Sr$_3$Nb$_2$O$_8$ (strontium niobium oxide) (space group R$\bar{3}$m) / GGA-PBEsol / average volume per atom 15 Å³ per atom
boron phosphide (space group R$\bar{3}$m) / GGA-PBE / mass per unit volume 2.941 g/cm3 / ⟨d$_{NN}$⟩ 1.870 Å / unit-cell parameter a 3.219 Å / lattice constant c 15.77 Å / average B-site bond length (4 nearest neighbors) 1.917 Å [experiment: BP (cubic, F-43m): density 2.97 g/cm³ (theoretical density)]
HfNiSi (hafnium nickel silicide) (space group F$\bar{4}$3m), at 16 gigapascals / GW (G0W0 from PBE) / calculated E$_g$ (direct) 1.816 eV
indium(I) iodide, atomically thin sheet, +1% in-plane uniaxial strain perpendicular to the shortest lattice vector / DFT-LDA / calculated E$_g$ (direct) 1.798 eV
HfZrTi$_2$O$_8$ (hafnium zirconium titanium oxide) (space group Pm) / GGA-PBE / formation energy -3.2 eV per atom
IrPdSi2 (space group Pmm2) / GGA-PBEsol / mass per unit volume 10.79 g/cm3 / ⟨d$_{NN}$⟩ 2.444 Å / unit-cell parameter a 3.009 Å / lattice parameter b 3.598 Å / lattice constant c 5.042 Å / average Pd-site bond length (12 nearest neighbors) 2.731 Å
CaFeO2 (space group P4/mmm) / WC / average volume per atom 12 Å³ per atom [experiment: volume 12.69 Å³/atom (diffraction)]
lithium tetrachloroaluminate, atomically thin sheet, cell parameters taken from LiGaCl$_4$ / HSE / EA 2.8 eV
Sr$_2$OsGeO$_6$ (space group Fm$\bar{3}$m) / WC / average DOS within approximately ±0.2 eV of the Fermi level 0.423 states/eV per atom / spin polarization near the Fermi level -60.13 % / largest on-site spin moment 1.139 μB
CuAu-ordered Ga2AsSb (space group P-4m2), on the lattice of Al2AsSb / PET-OMAD-S+D3(BJ) (machine-learned potential) / elastic stiffness constant C$_{44}$ 44.82 GPa / Hill-averaged Poisson ratio 0.245 / isotropic aggregate V$_P$ 4.229 km s⁻¹ / shear sound speed (polycrystalline) 2.459 km s⁻¹ / Debye temperature (elastic) 277.4 K
intermetallic Fe$_3$Co$_2$Ni$_7$ (space group Pmm2) / GGA-PBEsol / net magnetic moment μ 1.3 μB per atom
Al3GaO6 (space group Cm), -1.5% biaxial strain in the (010) plane / GGA-PBEsol (remark: doubtful) / m$_h$* (harmonic average over directions) 3.913 m0
ordered Si$_{0.5}$Sn$_{0.5}$ (space group P6$_3$mc) / GGA-PBE / average volume per atom 28 Å³ per atom
rhombohedral bismuth ferrite, +3% isotropic strain within the (0001) plane / HSEsol / calculated E$_g$ (direct) 3.209 eV / largest on-site spin moment 4.125 μB [experiment: unstrained BiFeO3 (perovskite, R3c): ordered moment 3.7 μB (for Fe, neutron diffraction)]
Mo2Se3Te (space group P3m1) / DFT-LDA / calculated E$_g$ (direct) 1.090 eV [experiment: Mo2Se3Te (alloy, P63/mmc): optical gap 1.42 eV (1 layer, photoluminescence peak)]
wurtzite GeC (space group P63mc), started as wurtzite / GGA-PBEsol / formation energy 0.4 eV per atom